DFT results

At the r2SCAN+rVV10 level, a (110) slab of cassiterite (O2Sn) shows an E_vac − E_CBM (semilocal DFT) of 6.76 eV and an E_vac − E_VBM (semilocal DFT) of 8.24 eV. When O2Sn (rutile, P42/mnm) is measured, the electron affinity is 4.5 eV (approximate, from conduction band minimum versus vacuum) and the ionisation energy is 8.5 eV.
According to r2SCAN+rVV10, the (0001) hcp Cd surface has a work function Φ of 3.98 eV. In experiments on Cd (P63/mmc), the work function is 4.22 eV (polycrystal or average over low-index faces).
At the the study of adsorption in HSE06+D4 (starting from r2SCAN's structures) level, a (100) slab of wakefieldite (O4VY) shows an OH adsorption energy (HSE06+D4) of 2.26 eV.
According to r2SCAN, AlBi15Gd16O48 (R3) has a formation energy of -2.49 eV per atom.